Calculations on TiZrPbSrO6 (space group No. 99) (-1.5% uniaxial strain along [001]) with DFT-PBEsol yield a computed electronic band gap of 1.81 eV.
Calculations on AlTi3Ni4 (space group No. 229) with DFT (LDA) yield a computed electronic band gap of 0.00 eV.
Calculations on ordered Sn0.25Si0.75 (space group No. 156) (on the lattice of GeSi3) with PW91 yield a computed electronic band gap of 0.00 eV.
Calculations on TaNb2WO8 (space group P-1) (-2% uniaxial strain along [010]) with DFT (r2SCAN) yield a computed electronic band gap of 0.00 eV.
With vdW-DF-cx, we obtain for Ga4TeSe3 (space group P3m1) (-2.4% uniaxial strain along [11-20]) a computed electronic band gap of 0.47 eV.
Experiment gives WMoS2Se2 (alloy, P63/mmc) an optical gap of 1.74 eV (nanostructure, UV-Vis absorbance). With PBE0@PBE, we obtain for WMoS2Se2 (space group Cm) (+3.6% shear strain between [010] and [001]) a computed electronic band gap of 1.85 eV.
As measured, CuBr (F-43m) has a band gap of 2.94 eV (298 K). Calculations on CuBr (space group Pa-3) with DFT-PBEsol (remark: doubtful: the gap is so narrow that the bands may be crossed or inverted) yield a computed electronic band gap of 0.12 eV.
With HSE06@PBE, we obtain for HfZrGe2O8 (space group I-4) a computed electronic band gap of 5.79 eV.
With revTPSS, we obtain for Pd2GeSi (space group P4/mmm) (at 8 GPa) a computed electronic band gap of 0.00 eV.
In the lab, Si3N4 (amorphous) shows a band gap of 5.0 eV (298 K). Calculations on β-silicon nitride (space group No. 176) with HSE06+D3(BJ) yield a computed electronic band gap of 5.74 eV.
Calculations on AlBiSb2 (space group No. 115) with revPBE yield a computed electronic band gap of 0.00 eV.
Calculations on ordered LuTa0.5Nb0.5O4 (space group No. 21) (at 3 GPa) with HSE06@PBE yield a computed electronic band gap of 4.28 eV.
Calculations on ordered Hf0.5Ti0.5CuGe (space group No. 107) with DFT-PBE yield a computed electronic band gap of 0.00 eV.
With AM05, we obtain for AlIn2P2As (space group No. 156) (-1.5% biaxial strain in the (0001) plane) a computed electronic band gap of 0.80 eV.
Calculations on LiScS2 (space group P3m1) (+2% biaxial strain in the (0001) plane) with vdW-DF yield a computed electronic band gap of 0.97 eV.
Calculations on NiPd2TiSi4 (space group No. 6) with DFT-PBEsol yield a computed electronic band gap of 0.00 eV.
With PW91, we obtain for TiCrCN (space group No. 123) (remark: not the ground state) a computed electronic band gap of 0.00 eV.
Experiment gives unstrained NiO (R-3m) a band gap of 3.5 eV (4 K, optical reflectivity). Calculations on NiO (nickel oxide) (space group No. 166) (-2% uniaxial strain along [11-20]) with DFT-PBEsol yield a computed electronic band gap of 0.68 eV.
With rev-vdW-DF2, we obtain for AgBSn (space group No. 194) a computed electronic band gap of 0.00 eV.
With DFT-PBE, we obtain for Ta2TiVB4 (space group P2/m) a computed electronic band gap of 0.00 eV.
Measurements on Si0.5Ge0.5 (alloy, amorphous) find an optical gap of 1.45 eV (film, hydrogenated a-Si,Ge:H, about 50 at.% Ge, glow discharge, Tauc plot). With HSEsol, we obtain for ordered Si0.5Ge0.5 (space group No. 8) a computed electronic band gap of 0.96 eV.
Measurements on PbHfO3 (perovskite, Pbam) find a band gap of 3.4 eV (optical measurement). With revTPSS, we obtain for cubic PbHfO3 (space group Pm-3m) a computed electronic band gap of 2.43 eV.
Measurements on unstrained Ga2O3 (α, corundum, R-3c) find a band gap of 5.1 eV. Calculations on alpha-Ga2O3 (space group R-3c) (+0.5% biaxial strain in the (0001) plane) with HSE06@PBE yield a computed electronic band gap of 3.88 eV.
Measurements on Bi2Sn2O7 (phase not stated) at ambient pressure find an optical gap of 2.79 eV (powder, direct-transition Tauc plot, UV-vis diffuse reflectance). With HSE06@PBE, we obtain for pyrochlore bismuth stannate (at 1.5 GPa) a computed electronic band gap of 3.84 eV.
With HSE06@PBE, we obtain for GaTlSeTe (space group No. 69) (+0.8% uniaxial strain along [100]) (remark: doubtful: the k-points may have missed a band edge, or a crossing of bands) a computed electronic band gap of 0.65 eV.
With SCAN, we obtain for In2CuTe4 (space group No. 82) (+2% biaxial strain in the (100) plane, other dimensions held) a computed electronic band gap of 0.00 eV.
With DFT (r2SCAN), we obtain for PdGeAs (space group F-43m) (on the lattice of NiGeAs) a computed electronic band gap of 0.00 eV.
With WC, we obtain for ordered HgSe0.25S0.25Te0.5 (space group No. 123) a computed electronic band gap of 0.00 eV.
Calculations on Bi4Au (space group No. 68) (on the lattice of AuSn4) with DFT-PBE yield a computed electronic band gap of 0.00 eV.
Experiment gives unstrained SnO2 (P42/mnm) a band gap of 3.6 eV (300 K, optical). Calculations on rutile SnO2 (space group P42/mnm) (+2% biaxial strain in the (001) plane, other dimensions held) with DFT-PBE yield a computed electronic band gap of 0.33 eV.
With revTPSS, we obtain for Cd3Se2Te (space group No. 71) a computed electronic band gap of 0.00 eV.
Calculations on ordered Sn0.2Si0.8C (space group No. 8) with HSE06@PBE yield a computed electronic band gap of 1.88 eV.